Q: What does HSE06+D3(BJ) give for WMoSe<sub>3</sub>Te in P3m1?
A: The calculated band gap is 0.82 eV.

Task: estimate the HSE06+D3 result for HfTi2S6 in R-3 (on the lattice of HfZr2S6).
Answer: calculated smallest direct gap 1.655 eV

Task: estimate the DD-RSH-CAM result for MgIn<sub>2</sub>Cl<sub>4</sub> in C2/m.
Answer: calculated band gap 3.56 eV

Task: estimate the r²SCAN+D3(BJ) result for BiAsTe in C2/m (at 1 GPa) (remark: without LO-TO splitting).
Answer: highest zone-center phonon frequency 228 cm⁻¹

Q: What does rVV10 give for NbReMo2Se8 in Pmm2 (-1.5% biaxial strain in the (010) plane) (remark: without LO-TO splitting)?
A: The highest zone-center phonon frequency is 318 cm⁻¹.

Task: estimate the r²SCAN+rVV10 result for AuGaTe<sub>2</sub> in P3m1.
Answer: formation energy -0.03 eV per atom

Q: What does PET-MAD-S 1.6+D3(BJ) (machine-learned potential) give for Au<sub>3</sub>NbTe<sub>4</sub> in P-43m (-3% (110) biaxial strain)?
A: The energy relative to the unstrained cell is 11.88 meV/atom and the mean in-plane stress, positive in tension is -2.328 GPa.

Q: What does SOGGA give for lanthanum scandate in R3c?
A: The volume is 13.1 Å³ per atom.
Measurements on LaScO3 (Pnma) find a volume of 13.31 Å³/atom (diffraction).